formula	symmetry	case	experiment	functional	remark	result
BaCaZr2O6	Pmm2	-	-	DFT (PBEsol)	-	E$_{form}$ -3.3 eV/atom
cubic germanium monosulfide (GeS)	Fm$\bar{3}$m	same cell size and shape as GeSe	-	DFT (r2SCAN)	-	ν$_{VRH}$ 0.132; speed of sound (longitudinal, polycrystalline) 4.932 km/s; isotropic aggregate V$_S$ 3.211 km/s; Debye temperature (elastic) 372.9 K
rhombohedral Sb	R-3m	-	volume = 30.14 Å³/atom (diffraction)	DFT (PBEsol)	-	atomic volume 30 Å³/atom
orthorhombic TaMnB$_2$	Amm2	-	-	DFT (PBEsol)	-	net magnetization 0.4 μB/atom
hexagonal In$_2$SeS	P6$_3$mc	at 4 GPa	-	DFT-LDA	-	calculated E$_{gap}$ 0.6 eV
C11b niobium disilicide	-	-	-	DFT-LDA	-	average DOS within approximately ±0.2 eV of the Fermi level 0.319 states/eV per atom; mean Fermi speed 6.662 10⁵ m/s
monoclinic HgBiO$_2$	P2$_1$/m	-	-	PBE+D3(BJ)	-	average DOS within approximately ±0.2 eV of the Fermi level 0.096 states/eV per atom; ΔE relative to P63/mmc -149.5 meV per atom
rhombohedral MgInAlO$_4$	R3m	+0.5% axial strain in the [0001] direction	-	DFT (PBEsol)	-	cell parameter a 3.280 Å; c-axis lattice parameter 25.30 Å; crystallographic density D$_x$ 4.863 g/cm3; average nearest-neighbor distance 1.947 Å; minimum distance from O to its nearest neighbors 1.865 Å; maximum first-shell O–neighbour separation r$_{max}$ 2.181 Å
cubic MgZnSc$_4$Se$_8$	F$\bar{4}$3m	-	-	PET-OMat-S (machine-learned potential)	-	atomic volume 25 Å³/atom
MnSiN2	Pna21	-	-	PBE0	-	calculated minimum direct energy gap 5.115 eV; largest single-site spin moment (m$_{max}$) 4.326 μ_B
Ta2O5	Pmmn	at 10 GPa	Ta2O5 (Amm2) at ambient pressure: band gap = 4.0 eV (powder, diffuse reflectance)	HSE06@PBE	-	calculated minimum direct energy gap 4.607 eV
cubic Ba$_2$HfZrO$_6$	Fm$\bar{3}$m	-	-	DFT (PBEsol)	-	calculated E$_{gap}$ 3.3 eV
monoclinic Zr$_2$TiTaSi$_8$	P2	-	-	DFT (PBE)	doubtful: it includes the strain energy of another functional's geometry	E$_{form}$ -0.5 eV/atom
rock-salt mercury sulfide	Fm$\bar{3}$m	same cell size and shape as CdS	-	DFT (PBEsol)	-	average nearest-neighbor distance 2.695 Å; average Hg-site bond length (6 nearest neighbors) 2.695 Å
trigonal Mo$_4$SSe$_4$Te$_3$	P3m1	-	-	PBE+D3(BJ)	-	stiffness matrix element C44 23.28 GPa; ν$_{VRH}$ 0.198
monoclinic ScLuAl$_2$Se$_6$	P2$_1$/c	-	-	SevenNet-0 (machine-learned potential)	-	E$_{form}$ -1.2 eV/atom